DFT results

Within LDA, La2AgSi3 in P-6m2, #187 is found to have a ΔEf of -0.65 eV/atom.
Tl4BaTe3 in I4/mcm, #140 was studied in r2SCAN+rVV10, where its ΔEf equals -0.77 eV/atom.
Al2CO in I-42d was studied in r2SCAN+rVV10, where its ΔEf equals -1.43 eV/atom.
Within r²SCAN, Be2VN3 in P1, #1 is found to have a ΔEf of -1.08 eV/atom.
Within r2SCAN+U, LaTiAsO6 in P6322 is found to have a ΔEf of -2.83 eV/atom.
VTcTe in F-43m, #216 was studied in r2SCAN+rVV10, where its ΔEf equals -0.09 eV/atom.
Within r2SCAN+rVV10, Mg2ZrS3 in P-3m1, #164 is found to have a ΔEf of -1.62 eV/atom.
Within HSE06, Li3Nb3MoRu4Ge4 in R3m, #160 is found to have a ΔEf of -0.52 eV/atom.
Within optB86b-vdW, SrSe2 in P6_3/mmc, #194 is found to have a ΔEf of -1.19 eV/atom.
FeSb2C6O6F12 in P4/mnc, #128 was studied in r2SCAN+U+rVV10, where its ΔEf equals -1.63 eV/atom.
Within r²SCAN, CaBi2O4 in C2/c, #15 is found to have a ΔEf of -1.88 eV/atom.
Ca3Lu2Ta2Mo3O20 in C2/c, #15 was studied in HSE06, where its ΔEf equals -2.86 eV/atom.
YTiRuO6 in P2_1/c, #14 was studied in r²SCAN, where its ΔEf equals -2.66 eV/atom.
Within r2SCAN+U, MnTe2O5 in P4_2/nbc, #133 is found to have a ΔEf of -1.44 eV/atom.
TiNb2Al in P4_2/mmc, #131 was studied in r²SCAN, where its ΔEf equals -0.23 eV/atom.
In experiments on RhGa3 (P42/mnm), the formation enthalpy is -179 kJ/mol (by direct synthesis calorimetry). Within r²SCAN, RhGa3 in P4_2/mnm, #136 is found to have a ΔEf of -0.43 eV/atom.
Within r²SCAN, Ga4BiSb3 in I-42m, #121 is found to have a ΔEf of -0.18 eV/atom.
Within r²SCAN, TmMgGa in P-62m, #189 is found to have a ΔEf of -0.55 eV/atom.
Within r²SCAN, Cs2SiP2 in Ibam, #72 is found to have a ΔEf of -0.62 eV/atom.
Within r²SCAN, Ni2CrWO8 in P2, #3 is found to have a ΔEf of -1.74 eV/atom.
KBa3POTe in I4mm was studied in r²SCAN, where its ΔEf equals -1.79 eV/atom.
Within r2SCAN+rVV10, NaBi3 in Cmmm, #65 is found to have a ΔEf of -0.15 eV/atom.
Within r2SCAN+rVV10, Ge2Te in Cmcm, #63 is found to have a ΔEf of 0.01 eV/atom.
Within r2SCAN+rVV10, CaMg3Ge4As8 in P-4, #81 is found to have a ΔEf of -0.36 eV/atom.